DFT results

| Formula | Symmetry | Case | Theory | Remark | Result | lab value |
|---|---|---|---|---|---|---|
| orthorhombic boron nitride | Fmm2 | C(N) defect, under +0.75% of biaxial strain in the (010) plane, 1 in 12 | rev-vdW-DF2 | - | cell length a 2.531 Å; b-axis length 6.511 Å; c lattice constant 4.377 Å; average distance from the dopant site to its 3 nearest neighbors 1.515 Å; volumetric strain based on volume per atom -0.742 % | - |
| tetragonal Ti₂CN | I4₁/amd | - | DFT-PBE | - | cell length a 4.282 Å; c lattice constant 8.599 Å | - |
| monoclinic zinc tungsten oxide | - | P(O) defect (2-fold site), 1 in 16 | DFT (r2SCAN) | - | cell length a 4.787 Å; b-axis length 6.709 Å; c lattice constant 4.834 Å; d_avg (doped site to nearest atom) 2.252 Å; volumetric strain based on volume per atom 17.91 % | - |
| trigonal W₂SSe₃ | P3m1 | Cl(S) defect, 1 in 4 | r²SCAN+D3(BJ) | - | cell length a 3.270 Å; c lattice constant 12.91 Å; average distance from the dopant site to its 3 nearest neighbors 2.529 Å; volumetric strain based on volume per atom 0.395 % | - |
| tetragonal MnLiAs | P4/nmm | Sn(As) defect, 25% Sn | DFT-PBEsol | not the ground state | cell length a 3.962 Å; c lattice constant 6.244 Å; average distance from the dopant site to its 8 nearest neighbors 2.662 Å; volumetric strain based on volume per atom 9.194 % | - |
| TiMoS4 | P-6m2 | As substituting for S (next to 3 Mo), 1 in 16 | PBE+D3(BJ) | - | cell length a 3.238 Å; c lattice constant 11.64 Å; average distance from the dopant site to its 3 nearest neighbors 2.555 Å; volumetric strain based on volume per atom -0.569 % | - |
| trigonal YGa₄InN₆ | P3m1 | C(N) defect (site 3 of 6), 1 in 18 | DFT-PBEsol | - | cell length a 3.324 Å; c lattice constant 16.42 Å; average distance from the dopant site to its 4 nearest neighbors 2.049 Å; volumetric strain based on volume per atom 0.380 % | - |
| orthorhombic MgNaSb | Cmc2₁ | - | DFT (r2SCAN) | - | cell length a 4.760 Å; b-axis length 8.241 Å; c lattice constant 9.909 Å; density ρ 2.889 g/cm³; mean distance to the closest neighbouring atom 2.905 Å; Sb–neighbour distance averaged over the 3 closest atoms 2.775 Å | - |
| zabuyelite (Li2CO3) | C2/c | - | DFT-PBE | - | cell length a 8.373 Å; b-axis length 5.016 Å; c lattice constant 6.320 Å; density ρ 2.025 g/cm³; mean distance to the closest neighbouring atom 1.500 Å; lattice angle β of the conventional cell 114.1 deg | a = 8.361, b = 4.977, c = 6.196 Å (298 K, neutron powder diffraction, on the paper's own axes), density 2.11 g/cm³ (monoclinic, 298 K) |
| monoclinic GaAl₃O₆ | Cm | Zn(Al) defect (site 1 of 3), 1 in 9 | DFT-PBEsol | - | cell length a 12.05 Å; b-axis length 2.981 Å; c lattice constant 5.690 Å; average distance from the dopant site to its 6 nearest neighbors 2.076 Å; volumetric strain based on volume per atom 1.891 % | - |
| hexagonal GaTlSeTe | P6̄m2 | Ge(Ga) defect, 1 in 8 | PBE+D3(BJ) | - | cell length a 4.129 Å; c lattice constant 16.36 Å; average distance from the dopant site to its 4 nearest neighbors 2.659 Å; volumetric strain based on volume per atom 0.062 % | - |
| tetragonal Pb₂Rh | I4/mcm | - | DFT (r2SCAN) | - | cell length a 6.730 Å; c lattice constant 5.897 Å; density ρ 12.87 g/cm³; mean distance to the closest neighbouring atom 2.912 Å; minimum interatomic distance 2.912 Å | a = 6.664, c = 5.865 Å (C16 type) |